Calculated properties

When hafnium germanate in #115 (using the HfVO4 cell parameters) is calculated with DFT (r2SCAN), the calculated direct gap Eg,dir is 1.524 eV. We ran hybrid DFT (HSE06) on lead indium niobate in #25 and found that its calculated direct gap Eg,dir is 3.577 eV. When cesium hexachlorotitanate in #225 (at p = 6 GPa) is calculated with PW91, the calculated direct gap Eg,dir is 2.183 eV. When Sn2LaKO6 in #123 is calculated with PBEsol+SOC, the calculated direct gap Eg,dir is 2.013 eV. When ordered GaSe0.75S0.25 in #160 (+1.6% isotropic strain within the (0001) plane) is calculated with DFT (LDA), the calculated direct gap Eg,dir is 0.405 eV. When a 2D slab of CdPbBr4 (isotropic in-plane strain of +0.5%) is calculated with hybrid DFT (HSE06), the calculated direct gap Eg,dir is 4.579 eV. We ran WC on ordered W0.5Mo0.5O3 in #4 and found that its calculated direct gap Eg,dir is 1.080 eV. We ran hybrid DFT (HSE06) on PbBi2TiO6 in R3 and found that its calculated direct gap Eg,dir is 3.325 eV. We ran GW (G0W0 from PBE) on cubic barium fluoride (-3% isotropic strain within the (110) plane) and found that its calculated direct gap Eg,dir is 9.597 eV. Experimentally, unstrained BaF2 (Fm-3m) has a smallest direct gap of 11.0 eV (far-UV reflectance). When AlB3N4 in #187 is calculated with GW (G0W0 from PBE), the calculated direct gap Eg,dir is 5.289 eV. When copper iodide in #156 (+2% (0001) biaxial strain, out-of-plane dimension fixed) is calculated with DFT (LDA), the calculated direct gap Eg,dir is 1.457 eV. Experimentally, unstrained CuI (F-43m) has a band gap of 3.0 eV (approximate). We ran HSE06@PBE on SnSiS2Se2 in #5 (+1.5% isotropic strain within the (001) plane) and found that its calculated direct gap Eg,dir is 2.646 eV. When PbGeO2 in #36 (using the SnGeO2 cell parameters) is calculated with HSE06@PBE, the calculated direct gap Eg,dir is 2.583 eV. We ran PBE0@PBE on ZrSi2O6 in C222 (+1.5% shear strain between [001] and [100]) and found that its calculated direct gap Eg,dir is 7.720 eV. We ran HSE06@PBE on beta-silicon nitride (+3.6% (0001) biaxial strain, out-of-plane dimension fixed) and found that its calculated direct gap Eg,dir is 5.531 eV. In the lab, unstrained Si3N4 (cubic spinel, Fd-3m) shows a band gap of 4.8 eV (powder, soft X-ray absorption and emission spectroscopy). When ordered Mg0.5Cd0.5Te in #156 is calculated with HSE06@PBE, the calculated direct gap Eg,dir is 2.111 eV.